We ran GGA-PBE on RbAsF6 [R-3] and found that its static dielectric constant ε_0 is 4.7.
When Sn4S5Se3 [No. 8] ((001)-plane biaxial strain: -1.5%, cell clamped out of plane) is calculated with PBE0@PBE, the calculated minimum direct band gap is 1.829 eV. In the lab, unstrained SnS1.25Se0.75 (alloy, P-3m1) shows an optical gap of 1.71 eV (300 K, piezoreflectance).
When SnZrS4 [No. 82] is calculated with GGA-PBEsol, the m_e* is 0.67 m_e.
We ran LDA on MnS [No. 36] (-1.5% axial strain in the [100] direction) (remark: doubtful) and found that its m_e* is 1.32 m_e.
We ran LDA on InY2N3 [No. 164] and found that its C33 is 324.7 GPa, its C44 is 85.92 GPa, its Poisson's ratio from the Hill-averaged bulk and shear moduli is 0.265, its longitudinal sound speed in the polycrystalline material is 6.776 km/s, its v_t (polycrystal) is 3.829 km/s and its Debye characteristic temperature from elastic data is 534.3 K.
We ran GGA-PBEsol on SmCa [P4/mmm] and found that its net spin moment is 3.38 μ_B/atom.
When YHfCoNi [Pmc21] (+0.8% uniaxial strain along [100]) is calculated with GGA-PBEsol, the V/N is 17.0 Å3/atom.
When wurtzite CdS [No. 186] is calculated with GGA-PBE, the formation energy is -0.64 eV atom⁻¹. When CdS (P63mc) is measured, the formation enthalpy is -162 kJ/mol, or -0.84 eV/atom (α (hexagonal), 298 K).
We ran WC on a 2D form of PtZrSe2Te2 (biaxial in-plane strain ε = +1.5%) (remark: doubtful) and found that its E_vac − E_VBM is 4.93 eV.
When MoTiSr2O6 [No. 87] ((110)-plane biaxial strain: +2%) is calculated with HSE06, the net spin moment is 0.20 μ_B/atom.
We ran GGA-PBE on HoNi4B [P6/mmm] and found that its V/N is 12.3 Å3/atom. When it is measured, the volume is 12.37 Å³/atom (300 K, diffraction).
We ran r²SCAN on Cd2GeSiO6 [No. 146] (+2.4% uniaxial deformation along [0001], cell otherwise fixed) and found that its static dielectric constant ε_0 is 13.3.